SrV6O11 (P63/mmc): calculated and measured properties

Volume: calculated: DFT-r2SCAN 10.51 Å³/atom | experiment: 10.70 Å³/atom (diffraction)